{"compound": "TlHBr", "space_group": "Immm, #71", "method": "DFT-PBEsol", "remark": "doubtful", "unit-cell parameter c [angstrom]": 17.64}
{"compound": "HgZn4Se2Te3", "space_group": "R3m", "system": "+2.4% uniaxial strain along [11-20]", "method": "DFT-r2SCAN", "unit-cell parameter c [angstrom]": 52.27, "ρ [g cm⁻³]": 6.000, "nearest-neighbor distance averaged over all atoms [angstrom]": 2.579, "minimum first-shell coordination distance d_min of Se [angstrom]": 2.460, "maximum first-shell bond length around selenium [angstrom]": 2.645, "average transverse strain [%]": -0.707}
{"compound": "Mg3ZnO4", "space_group": "R-3m, #166", "system": "uniaxially strained by +1.6% along [1-100]", "method": "DFT-r2SCAN", "unit-cell parameter c [angstrom]": 29.11, "ρ [g cm⁻³]": 4.441, "nearest-neighbor distance averaged over all atoms [angstrom]": 2.098, "minimum first-shell coordination distance d_min of Zn [angstrom]": 2.128, "maximum first-shell bond length around zinc [angstrom]": 2.168, "average transverse strain [%]": -0.327}
{"compound": "alpha-cristobalite GeO2", "space_group": "P4_12_12, #92", "system": "(100) biaxial strain, ε = -0.5%", "method": "DFT-r2SCAN", "unit-cell parameter c [angstrom]": 7.077, "ρ [g cm⁻³]": 3.970, "nearest-neighbor distance averaged over all atoms [angstrom]": 1.744, "minimum first-shell coordination distance d_min of Ge [angstrom]": 1.744, "maximum first-shell bond length around germanium [angstrom]": 1.746, "lattice strain perpendicular to the (100) planes [%]": 0.137, "experimental value": "unstrained GeO2 (rutile, P42/mnm): density 6.286 g/cm³ (293 K, X-ray); unstrained GeO2 (α-cristobalite type, P41212): a = 4.99, c = 7.06 Å"}
{"compound": "GeBi4STe6", "space_group": "P-3m1", "method": "r²SCAN+rVV10", "remark": "doubtful: two programs disagree under rVV10", "unit-cell parameter c [angstrom]": 24.07}
{"compound": "BSiPN4", "space_group": "R3, #146", "system": "(10-10) biaxial strain, ε = +4.5%", "method": "DFT-r2SCAN", "unit-cell parameter c [angstrom]": 14.16, "ρ [g cm⁻³]": 2.377, "nearest-neighbor distance averaged over all atoms [angstrom]": 1.523, "minimum first-shell coordination distance d_min of B [angstrom]": 1.454, "maximum first-shell bond length around boron [angstrom]": 1.495, "lattice strain perpendicular to the (10-10) planes [%]": -1.789}
{"compound": "CaCu2SiS4", "space_group": "I-42m", "system": "+0.8% uniaxial strain along [100]", "method": "DFT-r2SCAN", "unit-cell parameter c [angstrom]": 9.008, "ρ [g cm⁻³]": 3.430, "nearest-neighbor distance averaged over all atoms [angstrom]": 2.258, "minimum first-shell coordination distance d_min of Si [angstrom]": 2.127, "maximum first-shell bond length around silicon [angstrom]": 2.127, "average transverse strain [%]": -0.409}
{"compound": "wurtzite ZnO", "system": "(10-10) biaxial strain, ε = -2.4%", "method": "DFT-HSE06", "unit-cell parameter c [angstrom]": 5.098, "ρ [g cm⁻³]": 5.789, "nearest-neighbor distance averaged over all atoms [angstrom]": 1.965, "minimum first-shell coordination distance d_min of Zn [angstrom]": 1.965, "maximum first-shell bond length around zinc [angstrom]": 1.974, "lattice strain perpendicular to the (10-10) planes [%]": 2.589, "experimental value": "unstrained ZnO (P63mc): density 5.61 g/cm³ (theoretical density); unstrained ZnO (zincite, P63mc): a = 3.25, c = 5.19 Å"}
{"compound": "Mg2SnSiN4", "space_group": "I-42m, #121", "system": "uniaxially strained by -1.5% along [100]", "method": "DFT-r2SCAN", "unit-cell parameter c [angstrom]": 9.515, "ρ [g cm⁻³]": 4.341, "nearest-neighbor distance averaged over all atoms [angstrom]": 1.879, "minimum first-shell coordination distance d_min of Sn [angstrom]": 2.084, "maximum first-shell bond length around tin [angstrom]": 2.084, "average transverse strain [%]": 0.588}
{"compound": "delafossite AgInO2", "space_group": "R-3m", "system": "-3% uniaxial strain along [11-20]", "method": "DFT-HSE06", "unit-cell parameter c [angstrom]": 18.99, "ρ [g cm⁻³]": 7.253, "nearest-neighbor distance averaged over all atoms [angstrom]": 2.103, "minimum first-shell coordination distance d_min of O [angstrom]": 2.084, "maximum first-shell bond length around oxygen [angstrom]": 2.195, "average transverse strain [%]": 0.749, "experimental value": "unstrained AgInO2 (3-layer polytype, R-3m): a = 3.277, c = 18.887 Å (powder XRD)"}
{"compound": "rhombohedral ScCuO2", "system": "uniaxially strained by -2.4% along [1-100]", "method": "DFT-r2SCAN", "unit-cell parameter c [angstrom]": 17.12, "ρ [g cm⁻³]": 4.651, "nearest-neighbor distance averaged over all atoms [angstrom]": 1.891, "minimum first-shell coordination distance d_min of O [angstrom]": 1.823, "maximum first-shell bond length around oxygen [angstrom]": 1.823, "average transverse strain [%]": 0.544, "experimental value": "unstrained ScCuO2 (delafossite, R-3m): a = 3.22, c = 17.099 Å"}
{"compound": "h-BN", "system": "uniaxially strained by -1.5% along [1-100]", "method": "r²SCAN+rVV10", "remark": "doubtful", "unit-cell parameter c [angstrom]": 6.527, "experimental value": "unstrained BN (hexagonal (h-BN), P63/mmc): a = 2.504, c = 6.661 Å"}
{"compound": "Mg3Hf3NiPd5", "space_group": "Cmm2, #35", "system": "external pressure of 16 GPa", "method": "DFT-r2SCAN", "remark": "doubtful: two programs disagree under PBEsol", "unit-cell parameter c [angstrom]": 6.423}
{"compound": "CsIF6", "space_group": "R-3, #148", "system": "(10-10) biaxial strain, ε = +1%", "method": "DFT-r2SCAN", "unit-cell parameter c [angstrom]": 8.288, "ρ [g cm⁻³]": 4.034, "nearest-neighbor distance averaged over all atoms [angstrom]": 2.137, "minimum first-shell coordination distance d_min of F [angstrom]": 1.998, "maximum first-shell bond length around fluorine [angstrom]": 1.999, "lattice strain perpendicular to the (10-10) planes [%]": -0.381}
{"compound": "AgCuHgGeSe4", "space_group": "I-4, #82", "system": "(100) biaxial strain, ε = +1%", "method": "DFT-r2SCAN", "unit-cell parameter c [angstrom]": 11.45, "ρ [g cm⁻³]": 6.322, "nearest-neighbor distance averaged over all atoms [angstrom]": 2.472, "minimum first-shell coordination distance d_min of Ag [angstrom]": 2.630, "maximum first-shell bond length around silver [angstrom]": 2.634, "lattice strain perpendicular to the (100) planes [%]": -1.362}
{"compound": "wurtzite GaP", "space_group": "P63mc", "system": "-0.75% biaxial strain in the (10-10) plane", "method": "DFT-r2SCAN", "unit-cell parameter c [angstrom]": 6.289, "ρ [g cm⁻³]": 4.174, "nearest-neighbor distance averaged over all atoms [angstrom]": 2.349, "minimum first-shell coordination distance d_min of Ga [angstrom]": 2.349, "maximum first-shell bond length around gallium [angstrom]": 2.355, "lattice strain perpendicular to the (10-10) planes [%]": 0.393, "experimental value": "GaP (P63mc): a = 3.839, c = 6.34 Å (nanostructure, powder X-ray diffraction); unstrained GaP (zincblende, F-43m): density 4.13 g/cm³ (300 K)"}